First-principles data

compound; space group; case; measured; functional; remark; result
ordered Mg0.5Zn0.5O; P3m1, #156; under biaxial strain of +2% in the (10-10) plane, other dimensions fixed; -; GGA-PBE; -; "frequency of the lowest Γ-point optical mode (negative values denote imaginary frequencies) 129.6 cm-1; mean high-frequency relative permittivity 3.836; orientationally averaged refractive index in the long-wavelength limit 1.958"
SiSn; F-43m; -; -; r²SCAN; -; "a-axis lattice constant 6.014 Å; ρ 4.482 g cm⁻³; mean nearest-neighbour (NN) spacing 2.604 Å"
chromium(III) vanadate; Cmmm, #65; -; CrVO4 (Cmcm): volume = 11.38 Å³/atom (diffraction); GGA-PBEsol; -; average volume per atom 9 Å3/atom
InGaN2; P3m1; -1.5% biaxial strain in the (11-20) plane; -; PET-OMAD-S (machine-learned potential); -; average volume per atom 13 Å3/atom
ZrSiGe2; P3m1, #156; -; -; PET-OMat-S (machine-learned potential); without LO-TO splitting; highest-frequency Γ mode without LO–TO splitting 388 cm-1
Co4In3Al7; P63/mmc; -; -; GGA-PBE; -; "a-axis lattice constant 8.024 Å; c-axis lattice parameter 7.666 Å"
TiWRu3Ni3; Pmm2, #25; biaxial ε∥ = +3%, (100) plane; -; PET-OMat-S (machine-learned potential); -; average volume per atom 13 Å3/atom
NiAs-type CrTe; P63/mmc; -1% uniaxial strain along [11-20]; -; r²SCAN; -; average Poisson strain 0.415 %
Al8As7Bi; Pmm2, #25; -; -; GGA-PBEsol; -; frequency of the lowest Γ-point optical mode (negative values denote imaginary frequencies) 33.36 cm-1
D0a NbNi3; -; -; -; LDA; -; near-Fermi-level density of states (DOS, window half-width ≈ 0.2 eV) 0.643 states/eV per atom
PdCd3; Pm-3m, #221; -3% axial strain in the [001] direction; -; GGA-PBEsol; -; average volume per atom 18 Å3/atom
indium(II) sulfide; -; 2D form; -; HSE06; -; calculated Eg^dir 2.667 eV
InGa4As2Sb3; I-4m2; -; -; PET-OMAD-S+D3(BJ) (machine-learned potential); -; average volume per atom 26 Å3/atom
Sc2H3P3O9; P63/m; +1.5% biaxial strain in the (0001) plane, other dimensions held; -; GGA-PBE; -; "mean nearest-neighbour (NN) spacing 1.552 Å; shortest center-to-vertex distance in the Sc coordination polyhedron 2.027 Å; maximum first-shell bond length around scandium 2.228 Å"
rutile (titanium(IV) oxide); -; biaxial ε∥ = +3%, (001) plane; unstrained TiO2 (rutile, P42/mnm): smallest direct gap = 3.2 eV; GFN1-xTB (tight binding); -; calculated Eg^dir 1.560 eV
ordered W0.5Mo0.5Se2; -; 2D form; -; r²SCAN; -; "mean nearest-neighbour (NN) spacing 2.543 Å; thickness between the outermost atoms 3.732 Å; a-axis lattice constant 3.302 Å; unit-cell edge length b 5.938 Å; average distance from the Se site to its 3 nearest neighbors 2.571 Å"